ClGaTe in #58 | optB86b-vdW | net magnetization 0.0 μB per atom
Cu₂Te₂Tl in #139 | r2SCAN+rVV10, from the optical spectrum | ħω_p (Drude) 3.49 eV
ordered ZnBr₃.₅Cl₀.₅ in #15 | r2SCAN+rVV10 | calculated band gap 1.8 eV
La₂Ni₂Sn in #71 | PBEsol | room-temperature resistivity 54 micro-ohm cm
H₂Li₂Pd in #139 | r²SCAN | phonon-limited resistivity at 300 K along the most conductive direction (r2SCAN) 7.41 micro-ohm cm | resistivity ratio of the least conductive to the most conductive direction at the r2SCAN level 18.29 | phonon-limited resistivity at 77 K from the Ziman formula (r2SCAN) 0.79 micro-ohm cm | phonon-limited temperature coefficient of resistivity α (r2SCAN, 300 K) 0.56 % per K | Drude transport lifetime τtr at T = 300 K 42.8 fs | intraband plasma energy at the r2SCAN level 3.25 eV
SrV2O6 in C2/m | HSE06 | calculated smallest direct band-gap energy Eg,dir 4.63 eV
LaLi₂N₃Si in #12 | r²SCAN | net magnetization 0.0 μB per atom
HMo₂N in #166 | PBEsol | density 9.43 g/cc | density of states at the Fermi level 0.43 per eV per atom
Bi₂IO₄Y in #123 | G0W0 from r2SCAN (with r2SCAN's spin-orbit coupling added) | calculated min. direct gap (G0W0, incl. SOC) 2.56 eV | calculated G0W0+SOC direct–fundamental gap difference 0.27 eV
SbTh₃ in #82 | r²SCAN | rms Fermi velocity 1.69 10⁵ m/s
orthorhombic germanium(II) sulfide | HSE06 | calculated smallest direct band-gap energy Eg,dir 1.70 eV | density 3.97 g/cc [measured: smallest direct gap 1.7 eV (single crystal, 20 K, photoreflectance), density 4.2 g/cm³ (orthorhombic, B16 type)]
CsSb3Te2 in P-3m1 | r2SCAN+rVV10 | net magnetization 0.0 μB per atom
BeLaSi in #187 | r²SCAN | V/N 20 Å^3/atom
FeGeSe₂ in #39 | r²SCAN | density 4.97 g/cc | atomization energy per atom 3.67 eV atom⁻¹
CCaN₂Th₂ in #164 | HSE06 | calculated smallest direct band-gap energy Eg,dir 0.68 eV
As₂SeTe₂ in #166 | vdW-DF-cx | heat of formation -0.1 eV atom⁻¹